DFT results

Task: estimate the r²SCAN result for CaRuO4 [I41/amd].
Answer: formation energy -1.76 eV/atom

Q: What does r²SCAN give for SrPdF6 [R-3]?
A: The formation energy is -2.54 eV/atom.

Q: What does r²SCAN give for Ag2SiS3 [#36]?
A: The formation energy is -0.46 eV/atom.

Q: What does r²SCAN give for MgZnSeS [#156]?
A: The formation energy is -1.18 eV/atom.

Q: What does r²SCAN give for cubic Laves phase CaIr2?
A: The formation energy is -0.52 eV/atom.

Task: estimate the r²SCAN result for Ba2CdB6O12 [R-3].
Answer: formation energy -2.70 eV/atom

Task: estimate the r²SCAN result for Hf2GaN [#194].
Answer: formation energy -1.22 eV/atom

Q: What does r2SCAN+rVV10 give for BaIn2Te2S2 [#66]?
A: The formation energy is -1.10 eV/atom.

Task: estimate the r²SCAN result for CsCl-type ScPd.
Answer: formation energy -0.91 eV/atom
In experiments on ScPd (Pm-3m), the formation enthalpy is -179 kJ/mol, or -0.926 eV/atom.

Task: estimate the r2SCAN+U result for ZnVO3 [#63].
Answer: formation energy -2.17 eV/atom

Task: estimate the r2SCAN+U result for Mg2Ti7O15 [#11].
Answer: formation energy -3.25 eV/atom

Q: What does r2SCAN+U give for Nb3V(PO4)6 [#1]?
A: The formation energy is -2.70 eV/atom.

Task: estimate the r²SCAN result for Sr2P7Br [#198].
Answer: formation energy -0.86 eV/atom

Task: estimate the r2SCAN+U result for Sr2V3O8 [#12].
Answer: formation energy -2.81 eV/atom

Q: What does r²SCAN give for sodium peroxide [#189]?
A: The formation energy is -1.20 eV/atom.
Experiment gives it a formation enthalpy of -510.9 kJ/mol (298 K).

Task: estimate the r²SCAN result for Ba2YAuO6 [Fm-3m].
Answer: formation energy -2.32 eV/atom